crystal & space group & case & method & remark & magnetic moment [μ_B/atom] & measured \\
\hline
Al1 Co1 Ni1 Ta1 & P3m1 & 3 + 3 superlattice & GGA-PBEsol & - & 0.21 & - \\
Al1 Co2 Ga1 Mn2 Pt2 & P-4m2 & 1 + 1 superlattice & mBEEF & - & 1.27 & - \\
Ge1 Mn2 Pd4 Si1 & C2/m & 2 + 2 superlattice & GGA-PBEsol & - & 1.02 & - \\
Al2 Co1 Ni1 Ti1 & Pm & 1 + 1 superlattice & optPBE-vdW & - & 0.08 & - \\
MnFeCoGa & I-4m2 & 3 + 3 superlattice & r²SCAN & - & 1.86 & MnFeCoGa (F-43m): saturation moment per atom 0.8025 μB (5 K, SQUID magnetometry) \\
Ru2NiPt8Au & Pmm2 & 1 + 1 superlattice & r²SCAN & - & 0.55 & - \\
Cd1 Mn1 Se2 & P-6m2 & 4 + 4 superlattice & r²SCAN & not the ground state & 1.25 & - \\
Ag1 Al1 Cu1 Fe1 S4 & I-4 & 1 + 1 superlattice & GGA-PBEsol & not the ground state & 0.56 & - \\
Co1 Mn1 Zn2 & P4/mmm & - & AM05 & - & 1.06 & - \\
Ni3Cd & P63/mmc & - & HSE & doubtful: the cell isn't fully relaxed & 0.53 & - \\
L21 NbCo2Ga & - & - & WC & - & 0.50 & saturation moment per atom 0.347 μB (L2_1) \\
Al1 Na2 Te4 Ti1 & P-3m1 & 1 + 1 superlattice & GGA-PBEsol & - & 0.11 & - \\
tetragonal rutile VO2 & - & - & optB86b-vdW+SOC & - & 0.33 & - \\
Mn2 S1 Se2 & - & ultrathin sheet, two layers, parallel, Se over Se & DFT-LDA & - & 1.25 & - \\
Au1 Fe1 Y2 & P4/mmm & - & r²SCAN & doubtful & 0.42 & - \\
Fe2GaGe & Fm-3m & - & DFT-LDA & - & 0.01 & - \\